{"formula": "Co₂NiSc₄Zn", "sg": "R3̄m", "xc": "WC", "DOS within ~0.2 eV of E_F [states/eV per atom]": 0.709}
{"formula": "Al₃CoCu₂LiScTa", "sg": "Pm", "case": "under biaxial strain of +1.6% in the (001) plane", "xc": "r2SCAN+SOC", "DOS within ~0.2 eV of E_F [states/eV per atom]": 0.658}
{"formula": "AgTe₄W₂", "sg": "P3m1", "xc": "vdW-DF3-opt2", "DOS within ~0.2 eV of E_F [states/eV per atom]": 0.196}
{"formula": "BaCuP₂Sr", "sg": "Cmc2₁", "xc": "PBEsol+D3(BJ)", "DOS within ~0.2 eV of E_F [states/eV per atom]": 0.606}
{"formula": "TiCrFe2Ir2Al2", "sg": "P-4m2", "xc": "PBEsol", "remark": "not the ground state", "DOS within ~0.2 eV of E_F [states/eV per atom]": 0.555, "spin polarization ratio near the Fermi energy [%]": 88.36, "maximum atom-resolved spin moment [μ_B]": 2.022, "magnetocrystalline anisotropy energy (positive for an easy axis) [meV atom⁻¹]": -0.136, "K_u [MJ/m³]": -1.718, "orbital magnetic moment μ_L of the most magnetic species [μ_B]": -0.001}
{"formula": "Sc3BiN", "sg": "Pm-3m", "xc": "HSE06", "DOS within ~0.2 eV of E_F [states/eV per atom]": 0.645, "G_H [GPa]": 53.71, "E_VRH [GPa]": 138.3, "C11 [GPa]": 175.0, "C12 [GPa]": 75.35, "C44 [GPa]": 56.47}
{"formula": "Ti6Sb2O", "sg": "C2/m", "xc": "HISS", "DOS within ~0.2 eV of E_F [states/eV per atom]": 0.558}
{"formula": "NiSi2", "sg": "Fm-3m", "case": "-0.75% biaxial strain in the (001) plane", "xc": "rSCAN", "DOS within ~0.2 eV of E_F [states/eV per atom]": 0.270, "mean Fermi speed [10⁵ m/s]": 7.137}
{"formula": "rock salt indium arsenide", "sg": "Fm3̄m", "xc": "WC", "DOS within ~0.2 eV of E_F [states/eV per atom]": 0.581, "mean Fermi speed [10⁵ m/s]": 8.498}
{"formula": "Al₂Ti₃W", "sg": "P4/mmm", "xc": "HSE12s", "DOS within ~0.2 eV of E_F [states/eV per atom]": 0.342}
{"formula": "Ca₂CuGe₂", "sg": "C2/m", "xc": "r2SCAN", "DOS within ~0.2 eV of E_F [states/eV per atom]": 0.302}
{"formula": "Ge₆TaV₂", "sg": "C222", "case": "constrained to the Hf₂TaGe₆ lattice", "xc": "r2SCAN+SOC", "DOS within ~0.2 eV of E_F [states/eV per atom]": 0.541}
{"formula": "S₂Se₂SnTi", "sg": "C2/m", "case": "under biaxial strain of +1.6% in the (100) plane", "xc": "r2SCAN", "DOS within ~0.2 eV of E_F [states/eV per atom]": 0.197}
{"formula": "N₄TiWZr₂", "sg": "C2/m", "case": "under biaxial strain of -0.5% in the (100) plane", "xc": "r2SCAN", "DOS within ~0.2 eV of E_F [states/eV per atom]": 0.279, "total energy per atom referenced to zero strain [meV atom⁻¹]": 0.915, "average in-plane stress (σ_xx + σ_yy)/2 (tensile > 0) [GPa]": -2.398}
{"formula": "ordered Sn₀.₅Ge₀.₅", "sg": "C2/m", "case": "under biaxial strain of -0.8% in the (001) plane", "xc": "r2SCAN", "DOS within ~0.2 eV of E_F [states/eV per atom]": 0.013, "total energy per atom referenced to zero strain [meV atom⁻¹]": 1.422, "average in-plane stress (σ_xx + σ_yy)/2 (tensile > 0) [GPa]": -0.891}
{"formula": "S₄Se₂TaW₂", "sg": "P3m1", "case": "under biaxial strain of +2.25% in the (0001) plane", "xc": "LDA", "DOS within ~0.2 eV of E_F [states/eV per atom]": 0.286}
{"formula": "CoAu7", "sg": "I4/mmm", "case": "on the lattice of CoPd7", "xc": "PBEsol", "DOS within ~0.2 eV of E_F [states/eV per atom]": 0.727, "spin polarization ratio near the Fermi energy [%]": -60.61, "maximum atom-resolved spin moment [μ_B]": 1.358, "K_u [MJ/m³]": -0.688, "orbital magnetic moment μ_L of the most magnetic species [μ_B]": 0.012}
{"formula": "Br₃CsTa", "sg": "P6₃/mmc", "xc": "AM05", "remark": "doubtful: the k-mesh, or the interpolation on it, may be too coarse", "DOS within ~0.2 eV of E_F [states/eV per atom]": 0.340}
{"formula": "C11b AlCr₂", "sg": "I4/mmm", "case": "uniaxial strain ∥ [100]: -1%", "xc": "HSE12", "DOS within ~0.2 eV of E_F [states/eV per atom]": 0.388, "mean Fermi speed [10⁵ m/s]": 5.667}
{"formula": "Ag₂CuLi₃", "sg": "Amm2", "xc": "optB86b-vdW", "DOS within ~0.2 eV of E_F [states/eV per atom]": 0.311}
{"formula": "Al₄CoIr₅", "sg": "P4/mmm", "xc": "PBEsol", "DOS within ~0.2 eV of E_F [states/eV per atom]": 0.525, "spin polarization ratio near the Fermi energy [%]": -58.71, "maximum atom-resolved spin moment [μ_B]": 1.970, "magnetocrystalline anisotropy energy (positive for an easy axis) [meV atom⁻¹]": 0.301, "K_u [MJ/m³]": 3.643, "orbital magnetic moment μ_L of the most magnetic species [μ_B]": 0.026}
{"formula": "ordered Ta₀.₅Nb₁.₅NiSi₂", "sg": "Cm", "xc": "LDA", "DOS within ~0.2 eV of E_F [states/eV per atom]": 0.273}
{"formula": "Co₂Hf₂InIr₂Pb", "sg": "P4̄m2", "xc": "BLYP", "DOS within ~0.2 eV of E_F [states/eV per atom]": 1.145, "maximum atom-resolved spin moment [μ_B]": 0.000}
{"formula": "CoRu₇", "sg": "Fm3̄m", "case": "under biaxial strain of +1.6% in the (001) plane", "xc": "LDA", "DOS within ~0.2 eV of E_F [states/eV per atom]": 1.059, "total energy per atom referenced to zero strain [meV atom⁻¹]": 11.28, "average in-plane stress (σ_xx + σ_yy)/2 (tensile > 0) [GPa]": 8.709}
{"formula": "GaTi₃", "sg": "Cmcm", "case": "constrained to the Ti₃Pb lattice", "xc": "BEEF-vdW", "remark": "doubtful: the average over energy may be far from the value at the Fermi level itself, and can even change the other way", "DOS within ~0.2 eV of E_F [states/eV per atom]": 1.121}
{"formula": "Cu₂Ni₂RhTi", "sg": "Imm2", "xc": "HSE06", "DOS within ~0.2 eV of E_F [states/eV per atom]": 0.493, "G_H [GPa]": 74.66, "E_VRH [GPa]": 198.0, "Voigt-Reuss-Hill Poisson ratio ν_VRH": 0.326, "polycrystalline longitudinal sound velocity [km/s]": 5.680, "isotropic aggregate V_S [km/s]": 2.885}
{"formula": "Se₅TeV₃", "sg": "Cm", "case": "constrained to the Ta₃TeSe₅ lattice", "xc": "rVV10", "remark": "doubtful", "DOS within ~0.2 eV of E_F [states/eV per atom]": 0.595}
{"formula": "SbB3N2P2", "sg": "P3m1", "xc": "r2SCAN+D4", "DOS within ~0.2 eV of E_F [states/eV per atom]": 0.118}
{"formula": "GeMn₃", "sg": "P6₃/mmc", "xc": "EV93", "DOS within ~0.2 eV of E_F [states/eV per atom]": 0.832, "spin polarization ratio near the Fermi energy [%]": 16.83, "maximum atom-resolved spin moment [μ_B]": 1.628, "experiment": "ordered moment 2.5 μB (for Mn, roughly, at 100 K, by neutron diffraction, on a powder)"}
{"formula": "N₅Sn₂Ti₃", "sg": "C2/m", "xc": "HSE06", "DOS within ~0.2 eV of E_F [states/eV per atom]": 0.324}
{"formula": "Ba₂N₄Sc", "sg": "I4/mmm", "case": "constrained to the Ba₂ScO₄ lattice", "xc": "PBEsol", "DOS within ~0.2 eV of E_F [states/eV per atom]": 0.938}
{"formula": "NiPdSb₄", "sg": "P4/mmm", "xc": "TM", "DOS within ~0.2 eV of E_F [states/eV per atom]": 0.303}